We ran r2SCAN+U on FeTeO3 [Pnma, no. 62] and found that its calculated least direct gap is 2.98 eV.
When HgMo2Te4 [R-3m, no. 166] is calculated with HSE06+D3, the calculated least direct gap is 1.71 eV, the density is 8.97 g/cm³ and the energy above competing phases is 25 meV/atom.
When AgCu2Sc3Se6 [P2/m, no. 10] is calculated with HSE06, the calculated least direct gap is 1.52 eV.
When Cs5SnP3 [P21/c] is calculated with HSE06, the calculated least direct gap is 1.65 eV and the calculated band gap with spin-orbit coupling is 1.56 eV.
When BiAsTe3 [R3m, no. 160] is calculated with HSE06, the calculated least direct gap is 0.77 eV.
We ran r2SCAN+rVV10 on TlGa5Te8 [P2, no. 3] and found that its calculated least direct gap is 0.57 eV.
When chalcopyrite AgGaTe2 is calculated with HSE06, the calculated least direct gap is 1.18 eV and the calculated band gap with spin-orbit coupling is 0.96 eV. When AgGaTe2 (I-42d) is measured, the band gap is 1.32 eV (chalcopyrite, 300 K) and the band gap is 1.32 eV.
When CsCuZnTe2 [I-4m2, no. 119] is calculated with HSE06, the calculated least direct gap is 1.71 eV, the calculated band gap with spin-orbit coupling is 1.47 eV, the density is 5.61 g/cm³ and the energy above competing phases is 3 meV/atom.
When KPb4LaSe6 [I41/amd] is calculated with HSE06, the calculated least direct gap is 1.50 eV.
We ran HSE06 on WBO4 [Amm2, no. 38] and found that its calculated least direct gap is 2.46 eV and its calculated band gap with spin-orbit coupling is 1.84 eV.
We ran HSE06 on IrPS [Pmn21, no. 31] and found that its calculated least direct gap is 2.91 eV.
We ran HSE06 on Si7Se12S2 [I-42d] and found that its calculated least direct gap is 3.03 eV, its density is 3.01 g/cm³ and its energy above competing phases is 34 meV/atom.
When RbKTe2 [Pbam, no. 55] is calculated with HSE06, the calculated least direct gap is 0.89 eV and the calculated band gap with spin-orbit coupling is 0.76 eV.
When FeMoO3 [R-3, no. 148] is calculated with r2SCAN+U, the calculated least direct gap is 1.68 eV.
We ran HSE06 on tri-α-PbO2-type ZnTa2O6 and found that its calculated least direct gap is 4.78 eV, its density is 8.50 g/cm³ and its energy above competing phases is -5 meV/atom. Measurements on it find a band gap of 4.36 eV.
We ran HSE06 on Be2MnTe3 [Imm2, no. 44] and found that its calculated least direct gap is 2.62 eV.